DFT-PBE run on anti-CdI2-type Ta2C (10-10), 5.4 Å film finished: N(E) within ~0.2 eV of E_F = 0.956 states/eV per atom
DFT-PBEsol run on ordered InP0.5Sb0.5 (11-20) (R3m), 4.4 Å film finished: surface energy γ = 0.40 J/m²
PET-OMat-S (machine-learned potential) run on Pb2O3 (P21/c), (010) surface, 11.5 Å film finished: surface energy γ = 0.53 J/m²
DFT-PBEsol run on AgTh2 (I4/mcm) finished: bulk modulus B = 82 GPa
DFT-r2SCAN run on CdMg2O3 (10-10) (P-3m1), 10.6 Å film finished: vacuum work function = 3.67 eV
DFT-PBE run on WGeSi (001) (C2/m), 6.0 Å film finished: vacuum work function = 4.66 eV
DFT-PBEsol run on GaSb, (110) surface slab, about 9 Å thick, with As for the outermost Sb finished: computed direct gap E_g,dir = 0.787 eV
DFT-r2SCAN run on SnSi2Ge3 (P3m1), point defect Ge_Sn[0], 24-atom cell, from the pure elements finished: defect formation enthalpy ΔH_f = -0.31 eV
DFT-PBEsol run on ZnO (F-43m), point defect V_O[0], 32-atom cell finished: mean outward relaxation of the nearest neighbours around the defect = -0.217 Å, maximum host-atom displacement = 0.217 Å
optB86b-vdW run on face-centered cubic Rh finished: computed bandgap energy = 0.00 eV [lab value: band gap 0 eV (a metal, no gap)]
DFT-PBE run on Mg2PCl (R3m), point defect Se_Cl, under +1.2% of biaxial strain in the (0001) plane (on the ordered crystal's own axes), 1 in 7 finished: lattice parameter a = 4.302 Å, unit-cell edge length c = 20.04 Å, average bond length at the dopant site (4 nearest neighbors) = 2.621 Å, ΔV/V (per-atom volumes) = 1.819 %
DFT-PBEsol run on BiBaO2Cl (Cmcm) finished: largest normal-mode wavenumber at the simulation cell's Brillouin-zone center = 547.9 cm^-1
DFT-PBE run on IrCuAl4 (I422), neutral Ir-on-Cu antisite, 24-atom cell, from the pure elements finished: defect formation enthalpy ΔH_f = -0.92 eV
DFT-r2SCAN run on Pt (001) (Fm-3m), 9.9 Å film finished: vacuum work function = 5.72 eV [lab value: Pt (Fm-3m): work function 5.22 eV (photoelectric)]
DFT-PBE run on CaN2 (100) (I4/mmm), 10.6 Å film finished: vacuum work function = 2.56 eV
DFT (LDA) run on α-NaFeO2-type HfSrN2 (11-20), 4.9 Å film finished: surface energy γ = 2.23 J/m²